- SSn (P-1), at T = 300 K: r2SCAN+rVV10 lattice thermal conductivity (a) 1.7 W/(m K), lattice thermal conductivity (b) 1.2 W/(m K), lattice thermal conductivity (c) 0.86 W/(m K) [observed: SSn (Pnma): thermal conductivity 1.918 W/(m K) (polycrystal, 99% dense, 323 K, total conductivity from thermal diffusivity)]
- Rh2O3 (Pbcn), at 600 K: r2SCAN cubic forces at classical thermal displacements percent of harmonic 16, four phonon percent of heat carrying phonons scattering 4, tunnelling percent of conductivity 2